Calculated properties

HSE12 predicts that MgSnF6 (11-20) (R-3, rhombohedral) (t_film = 13.3 Å) has a calculated direct band gap of 7.826 eV.

HSE03 predicts that InRhO3 (0 0 1) (Pnma, orthorhombic) (t_film = 5.3 Å) has a calculated direct band gap of 1.872 eV.

r2SCAN+D3(BJ) predicts that SnZrS3 (0 1 0) (Pnma, orthorhombic) (t_film = 3.7 Å) has a calculated direct band gap of 2.273 eV. As measured, bulk SnZrS3 (Pnma) has a band gap of 1.21 eV (powder, optical measurement).

r2SCAN+D3(BJ)-ATM gives KAt (0 0 1) (Fm-3m, cubic) (t_film = 14.4 Å) a calculated direct band gap of 3.817 eV.

HSE06 predicts that the (110) surface of Fr2ScInCl6 (Fm-3m) (7.7 Å film) has a calculated direct band gap of 4.651 eV.

HISS gives the (11-20) surface of KMg2Cd2As3 (R-3m) (8.8 Å film) a calculated direct band gap of 1.821 eV.

HSE06+D3 predicts that a nanosheet of CoAsO4 (C2/m, monoclinic) (layer count 1) has a calculated direct band gap of 4.604 eV.

HSE06 gives CdSnWO6 (1 0 0) (P4_2nm, tetragonal) (t_film = 7.3 Å) a calculated direct band gap of 3.919 eV.

HSE06 gives CaLaPTe (11-20) (R3m, rhombohedral) (t_film = 19.5 Å) a calculated direct band gap of 1.301 eV.

HSE06 gives the (10-10) surface of NiAs-type BaO (P63/mmc) (6.5 Å film) a calculated direct band gap of 1.940 eV. Measurements on bulk BaO (NaCl type, Fm-3m) find a smallest direct gap of 3.98 eV (single crystal, 2 K, direct gap at X point).

HSE06 predicts that Sn2Se3 (10-11) (R-3c, rhombohedral) (t_film = 5.8 Å) has a calculated direct band gap of 1.252 eV.

optB88-vdW predicts that the (010) surface of Sr2SbSnP (P21/m) (4.4 Å film) has a calculated direct band gap of 0.630 eV.

r2SCAN predicts that Pb2CdSe2Te (0 1 0) (Immm, orthorhombic) (t_film = 12.1 Å) has a calculated direct band gap of 0.572 eV.

HSE06 predicts that aragonite CaCO3 (Pnma, orthorhombic) has a calculated direct band gap of 6.276 eV.

HSE06 predicts that AcAt3 (0001) (P6_3/m, hexagonal) (t_film = 4.9 Å) has a calculated direct band gap of 4.019 eV.

HSE06 gives CdHgZnS3 (1 0 0) (P2_1, monoclinic) (t_film = 6.0 Å) a calculated direct band gap of 2.791 eV.

r2SCAN predicts that a (101) film of PtTe (about 14 Å thick) (remark: doubtful: the gap is so narrow that the bands may be crossed or inverted) has a calculated direct band gap of 0.613 eV.

GW (G₀W₀@PBEsol) gives AsSeCl (P21/m) a calculated direct band gap of 1.557 eV.

r2SCAN gives Mg2GeO4 (0 0 1) (Fddd, orthorhombic) (t_film = 13.5 Å) a calculated direct band gap of 3.661 eV. Experimentally, Mg2GeO4 (spinel, Fd-3m) has an optical gap of 5.1 eV (film, spectroscopic ellipsometry).

HSE12 predicts that Cs2KI3 (11-20) (P-3m1, trigonal) (t_film = 10.5 Å) has a calculated direct band gap of 4.725 eV.

HSE06 predicts that In5NAs3Sb (11-20) (R3m, rhombohedral) (t_film = 4.2 Å) has a calculated direct band gap of 2.113 eV.

PBEsol gives CsKC2 (Pnma) a calculated direct band gap of 3.418 eV.

HSE12 predicts that MgCd3Zn2S6 (10-10) (P31m, trigonal) (t_film = 12.0 Å) has a calculated direct band gap of 3.478 eV.

HISS+SOC predicts that RaCa2As2 (10-11) (P-3m1, trigonal) (t_film = 11.2 Å) has a calculated direct band gap of 2.195 eV.